Computed values

Task: estimate the r²SCANh result for Zr₂₂UCaO₂₄N₁₆ in Pm, monoclinic.
Answer: computed band gap 2.7 eV

Task: estimate the r²SCAN+rVV10 result for Bi₇Ag₄As₈ in P2₁/m, monoclinic.
Answer: energy of formation 0.0 eV/atom

Task: estimate the r²SCAN result for KHg4InGa4Se6S6 in P1.
Answer: bulk modulus 30 GPa

Q: What does HSE give for HgBi₂O₄ in C2/m, monoclinic?
A: The computed band gap is 3.4 eV.

Q: What does HSE give for GaIn₄As₅ in I4̄, tetragonal?
A: The computed band gap is 0.5 eV.
Experiment gives In0.8Ga0.2As (alloy, zinc blende, F-43m) a band gap of 0.51 eV (film, 300 K, photoluminescence).

Q: What does GGA-PBEsol give for KYZrO4 in P-421m?
A: The bulk modulus is 91 GPa.

Task: estimate the GGA-PBEsol result for PtSr₄O₆ in R3̄c, rhombohedral.
Answer: shear modulus 53 GPa and Young's modulus 136 GPa

Q: What does r²SCAN+rVV10 give for the Al₃BC₃ (101̄0) surface in P6₃/mmc, hexagonal (against: water) (remark: the crystal distorts in a learned potential)?
A: The semilocal ionisation energy is 4.85 eV and the semilocal electron affinity is 2.72 eV.